Within EAM (force field), Ni8PdAu3 (space group P-6m2, #187) is found to have a C44 of 5.12 GPa and a Poisson's ratio (Hill) of 0.428.

Within DFT-LDA, CoPt3 (space group C2/m, #12) (all spins aligned parallel) is found to have an atomic volume of 13.9 A^3/atom. In the lab, CoPt3 (Pm-3m) shows a volume of 14.06 Å³/atom (diffraction).

Within GGA-PBEsol, NiAgCuAl (space group Pmmm, #47) (biaxially strained by +2% in the (001) plane) is found to have an atomic volume of 13.2 A^3/atom.

Er2SbSe (space group R-3m) (on the lattice of Sc2SbSe) was studied in GGA-PBEsol, where its average distance from each atom to its closest neighbor equals 2.771 Å and its average Er-site bond length (6 nearest neighbors) equals 2.801 Å.